Computed values

compound & symmetry & system & theory & remark & volume [Å³ per atom] & measured \\
\hline
Fe2 N1 Ni1 Pt1 & P4/mmm, #123 & under an applied pressure of 5 GPa & rVV10 & - & 11.3 & - \\
Al$_{2}$TeSe & P$\bar{3}$m1 & - & r²SCAN+D3(BJ) & - & 28.0 & - \\
Ga5AlN4Sb2 & P3m1 & - & DFT-PBEsol & - & 15.9 & - \\
WTiCo$_{8}$Al$_{2}$ intermetallic & P3m1 & - & EAM (force field) & - & 13.2 & - \\
NbIr & P4/mmm & +2% uniaxial strain along [001] & hybrid DFT (HSE06) & - & 15.7 & unstrained NbIr (P4/mmm): volume 15.68 Å³/atom (diffraction) \\
Pb$_{4}$GeS$_{5}$ & I4 & - & DFT-PBEsol & - & 24.7 & - \\
vanadium ruthenium germanide V$_{5}$RuGe$_{2}$ & P$\bar{4}$m2 & -1.6% [100] uniaxial strain & MACE-MPA-0 (machine-learned potential) & - & 13.2 & - \\
HfTiPd$_{6}$ intermetallic & P4/mmm & - & PET-OMat-S (machine-learned potential) & - & 15.6 & - \\
titanium aluminum oxide Ti$_{6}$Al$_{2}$O & P$\bar{3}$m1 & - & DFT-PBEsol & - & 14.7 & - \\
Ta5Nb4 & Fmmm & -0.75% uniaxial strain along [010] & DFT (r2SCAN) & - & 18.0 & - \\
Y$_{4}$Co$_{2}$Sn$_{5}$ intermetallic & C2/m & -0.5% equibiaxial strain in (010) & DFT (r2SCAN) & - & 23.0 & - \\
ruthenium nickel silicide RuNi$_{2}$Si$_{4}$ & R$\bar{3}$m & - & SCAN+rVV10 & - & 13.1 & - \\
zirconium tungsten germanide Zr$_{2}$WGe$_{6}$ & C222 & - & hybrid DFT (HSE06) & - & 16.8 & - \\
Mg$_{2}$Pt$_{2}$Ga intermetallic & Immm & - & DFT (r2SCAN) & - & 17.3 & - \\
Cd$_{2}$LaPt intermetallic & Cmcm & - & DFT-PBEsol & - & 22.5 & - \\
MgTaCo$_{2}$ intermetallic & Fm$\bar{3}$m & - & DFT (LDA) & doubtful & 12.7 & - \\